Task: estimate the DFT (r2SCAN) result for LaPdAl4Ge2 (R-3m).
Answer: volume 20.4 Å³ per atom

Q: What does mBEEF give for Pb2Sb2O4IBr (Pm)?
A: The formation energy is -1.29 eV per atom.

Q: What does WC give for Li2BaTe2 (P-3m1) (remark: doubtful)?
A: The mean electron effective mass is 0.50 electron masses.

Q: What does DFT (r2SCAN) give for Hg4LaCd (P4/mmm, tetragonal) (at the lattice parameters of Mg4LaCd) (remark: without LO-TO splitting)?
A: The highest zone-center phonon frequency is 104 cm⁻¹.

Q: What does DFT (r2SCAN) give for Li3CeBi2 (P-3m1) (+1.5% biaxial strain in the (10-10) plane, other dimensions held) (remark: without LO-TO splitting)?
A: The highest zone-center phonon frequency is 347 cm⁻¹.

Q: What does HSEsol give for NbZr2C (Cmcm, orthorhombic)?
A: The volume is 16.2 Å³ per atom.

Q: What does DFT (r2SCAN) give for SrCaAl4O8 (Pm, monoclinic)?
A: The mean distance from Ca to its 7 nearest neighbours is 2.470 Å and the mean distance from Sr to its 7 nearest neighbours is 2.499 Å.

Task: estimate the DFT (r2SCAN) result for WMnCrAl (F-43m, cubic).
Answer: lowest optical phonon at the zone centre (negative if imaginary) 192.4 cm⁻¹

Q: What does hybrid DFT (HSE06) give for Ba2CdSeO6 (Fm-3m)?
A: The formation energy is -1.73 eV per atom.

Q: What does hybrid DFT (HSE06) give for RhNiAg4 (Pmmm) (on the lattice of RhPdAg4) (remark: doubtful; without LO-TO splitting)?
A: The highest zone-center phonon frequency is 175 cm⁻¹.

Task: estimate the optB88-vdW result for Ti2Ir2BiSb (P-4m2).
Answer: hole mass (harmonic mean over directions) 0.467 m_e

Task: estimate the PBEsol+D3(BJ) result for PbHg4S4Se (R3m, rhombohedral).
Answer: formation energy -0.25 eV per atom

Q: What does DFT (PBEsol) give for CaCdAsH (P63mc, hexagonal)?
A: The lowest optical phonon at the zone centre (negative if imaginary) is 60.46 cm⁻¹.

Task: estimate the PET-MAD-S 1.6 (machine-learned potential) result for NbMo2Pt (P4/mmm).
Answer: lowest optical phonon at the zone centre (negative if imaginary) 80.17 cm⁻¹

Task: estimate the hybrid DFT (HSE06) result for ZrS (P4/nmm, tetragonal).
Answer: density of states within about 0.2 eV of the Fermi level 0.506 states/eV per atom

Q: What does PET-OMat-S (machine-learned potential) give for Y3InN (Pm-3m, cubic) (+2.25% biaxial strain parallel to (001))?
A: The lowest optical phonon at the zone centre (negative if imaginary) is 99.71 cm⁻¹.

Q: What does HSE06+BSE give for Si2SO3 (C2, monoclinic)?
A: The binding energy of the lowest direct exciton is 1.244 eV, the energy of the lowest bright exciton is 5.196 eV and the refractive index at 589 nm with excitons is 1.800.

Q: What does hybrid DFT (HSE06) give for Zn3Si5 (R-3m, rhombohedral)?
A: The density of states within about 0.2 eV of the Fermi level is 0.344 states/eV per atom.

In experiments on unstrained BaAg2Sn2 (I4/mmm), the volume is 26.26 Å³/atom (diffraction).
Task: estimate the hybrid DFT (HSE06) result for BaAg2Sn2 (I4/mmm, tetragonal) (+1.5% biaxial strain parallel to (100)).
Answer: volume 27.8 Å³ per atom

Task: estimate the DFT (r2SCAN) result for L12 TiNi3 (Pm-3m, cubic) (remark: without LO-TO splitting).
Answer: highest zone-center phonon frequency 279 cm⁻¹

Q: What does SCAN give for YMoB4 (P6/mmm, hexagonal)?
A: The formation energy is -0.52 eV per atom.

Q: What does MACE-MPA-0 (machine-learned potential) give for Cu2SnSTe2 (Cmc21, orthorhombic)?
A: The bulk modulus is 42 GPa.

Task: estimate the hybrid DFT (HSE06) result for K2TlAsCl6 (R3, rhombohedral).
Answer: lattice constant a 7.579 Å, density 2.939 g/cm³ and mean distance to the nearest neighbour 2.696 Å

Task: estimate the DFT (PBEsol) result for Mo3Ge2Sn (P3m1, trigonal).
Answer: net magnetic moment 0.12 μB per atom